| Formula | Symmetry | Theory | Remark | Result | experiment |
|---|---|---|---|---|---|
| hexagonal GaP (gallium phosphide) | P-6m2, #187 | r²SCAN | - | volume per atom 17 Å^3/atom | GaP (F-43m): volume = 20.24 Å³/atom (diffraction) |
| orthorhombic Hf3GeO8 | Cmmm, #65 | LAK | doubtful | harmonic average of the effective mass of holes over crystal directions 1.006 m_0 | - |